DFT results

Compound, Symmetry, System, experiment, Theory, Remark, Result
Mg₂SiGeP₂As₂, #5, "C2 chemical order, 50% hetero-pairs", -, MS1, -, computed band gap 1.77 eV
Ga₂Te₂ClBr, #2, "P1̄ chemical order, 50% hetero-pairs", -, r²SCANh, doubtful: it includes the strain energy of another functional's geometry, energy relative to the ordered Cm structure 0.162 meV per atom
C₄H₂N₄S₄, #15, at a pressure of 1.5 GPa, "C4H2N4S4 (C2/c) at ambient pressure: volume 15.05 Å³/atom (291 K, diffraction)", r²SCAN+D3(BJ)-ATM, -, V/N 13.2 A^3/atom
NaHg₂InS₄, #8, lattice fixed to that of AgHg₂InS₄, -, r2SCAN meta-GGA, -, computed direct band gap 0.889 eV
TiRh₇, #225, "biaxial ε_∥ = +2%, (110) plane", -, HSE06 hybrid DFT, -, computed band gap 0.00 eV
Au₂CdSiS₃Te, #8, -, -, r2SCAN meta-GGA, -, heat of formation -0.32 eV atom⁻¹
Sr2RhCoSi2, P-4m2, -, -, revTPSS, doubtful: it includes the strain energy of another functional's geometry, heat of formation -0.61 eV atom⁻¹
1T-TiTe₂, -, -, volume 26.76 Å³/atom (diffraction), vdW-DF2, -, V/N 31.3 A^3/atom
stannite Cu₂HgSnTe₄, -, under uniaxial strain of -2.4% in the [001] direction, -, SOGGA, -, V/N 29.0 A^3/atom
åkermanite (Ca₂MgSi₂O₇), -, -, "optical gap 7.0 eV (roughly, between 10 K and room temperature, from the excitation spectra of Eu²⁺)", DD-PBE0, -, computed band gap 7.89 eV
Sc3CuSiS7, P63, +1.12% shear strain between [1-100] and [11-20], -, r2SCAN meta-GGA, -, ΔE vs. the undeformed cell 0.309 meV per atom; shear stress 0.444 GPa
ZnGaSbS, R3m, -, -, DFT-LDA, -, computed band gap 0.00 eV